Computed values

Within DFT (LDA), Sn3Si3N8 in Cc is found to have an atomic volume of 13.0 A^3/atom.

Within SevenNet-0 (machine-learned potential), WPd3 in Pmmn is found to have an atomic volume of 15.2 A^3/atom.

potassium tantalate in P4mm was studied in MACE-MPA-0 (machine-learned potential), where its atomic volume equals 13.1 A^3/atom. In experiments on KTaO3 (Pm-3m), the volume is 12.69 Å³/atom (298 K, diffraction).

Pt3PdSe8 in R-3m was studied in rVV10, where its atomic volume equals 23.2 A^3/atom.